DFT results

compound, symmetry, case, measured, method, result
FePdH, R3m, -, -, r²SCAN, V/N 10 Å^3/atom
Li3PtSi, P63/mmc, -, -, r²SCAN, V/N 15 Å^3/atom
GaAlF4, C2/c, -, -, r²SCAN+rVV10, ΔH_f -3.1 eV/atom
thorium dioxide, Fm-3m, -, volume 14.57 Å³/atom (diffraction), HSE06, V/N 14 Å^3/atom
cadmium hydroxychloride, P63mc, -, -, HSE06, calculated band gap 4.1 eV
tellurium dioxide, Fdd2, -, -, r²SCAN+rVV10, pressure coefficient of the mean refractive index 19.30 10⁻³ per GPa; maximum acousto-optic figure of merit M_2 for longitudinal waves 27.6 10⁻¹⁵ s³/kg; Brillouin figure (n⁷p²/ρv)_max 360.8 10⁻⁹ m² s/kg
BaSnH, P21/m, "gap: G0W0, wavelength: 1064, thickness: 500", -, r²SCAN with independent particles and G0W0's gap, ε_∞ (IPA) 12.09
Na2AgAs, Cmcm, -, -, r²SCAN, ΔH_f -0.5 eV/atom
Rh2H, P-4m2, -, -, r²SCAN, mass per unit volume 10.81 g/cm^3; energy relative to competing phases 105 meV/atom; cohesive energy per atom 4.31 eV/atom; electronic density of states at the Fermi level N(E_F) 0.69 per eV per atom
BaSbO3, Fm-3m, -, -, r²SCAN+rVV10, magnetic moment per atom 0.0 μ_B/atom
Rb2GeI2Br2, I4/mmm, -, -, r²SCAN+rVV10, magnetic moment per atom 0.0 μ_B/atom
aluminum nitride, Fm-3m, -, "AlN (P63mc): cohesive energy 266 kcal/mol (atomization energy per formula unit); AlN (wurtzite, P63mc): density 3.3 g/cm³ (298 K)", r²SCAN, mass per unit volume 4.14 g/cm^3; energy relative to competing phases 168 meV/atom; cohesive energy per atom 5.65 eV/atom
SbAsO3, P21/c, -, volume 16.22 Å³/atom (diffraction), r²SCAN+rVV10, V/N 17 Å^3/atom
Pb2CdO2I2, C2/m, -, -, rev-vdW-DF2, V/N 26 Å^3/atom
ZrSeS, P3m1, -, -, r²SCAN, V/N 25 Å^3/atom
GaAlTe2, I4cm, -, -, HSE06 with spin-orbit coupling, uniaxial spin fraction at the CB edge (HSE06) 50 %; HSE06 spin splitting at the conduction band minimum 0.000 meV; HSE06 band gap including spin-orbit coupling 0.60 eV; VBM spin splitting (HSE06) 2 meV; Rashba parameter at the conduction band minimum (HSE06) 0.14 eV Å; overall uniaxial spin fraction at the conduction band minimum in HSE06 50 %